Computed values

compound & symmetry & case & theory & remark & result \\
\hline
TiV2AlB4 & P63/mmc & - & DFT-r2SCAN & - & volume 9.9 Å³ per atom \\
Ba2AlNbO6 & P63/mmc & - & DFT-r2SCAN & - & volume 13.1 Å³ per atom \\
ZnAl(PO4)F2 & Pna21 & interstitial Ru & r2SCAN, against HSE06's band edges & - & defect's donor level, below the conduction-band bottom 2.81 eV; defect's acceptor level, above the valence-band top 5.23 eV; defect's deepest level, from the nearer band edge 3.15 eV \\
MgZn2TeSe2 & I-4m2 & - & a hybrid's calculation of manganese's light (HSE06 ΔSCF on r2SCAN+U's structure, scaled to measurement) & - & energy of Mn²⁺'s emission 2.18 eV \\
ZrTaIr2GeSb(001) surface & P-4m2 & - & DFT-r2SCAN & may be polar & surface energy 2.07 J/m² \\
Cu21Mn3Si3O12(PO4)5 & P3 & - & DFT-r2SCAN & - & largest atomic moment 3.98 μB; magnetisation 0.00 T; lead of parallel spins over the best other order -2 meV per magnetic atom \\
SrZr2CN2 & R-3m & - & DFT-r2SCAN & - & energy of formation -1.36 eV per atom \\
Cs6SbTe5O11F7 & P-1 & - & r2SCAN+rVV10 & - & volume 21.5 Å³ per atom \\
NiAs-type IrSn & - & - & DFT-r2SCAN & - & energy of formation -0.25 eV per atom \\
cesium magnesium fluoride CsMgF3 & Pm-3m & - & DFT-HSE06 & - & calculated least direct gap 9.09 eV \\
Be2GeTe4(211) surface & P-42c & - & r2SCAN+rVV10 & perhaps lowered by a distortion & surface energy 0.57 J/m² \\
barium tin sulfide Ba3SnS5 & Pnma & - & DFT-r2SCAN & - & energy of formation -1.82 eV per atom \\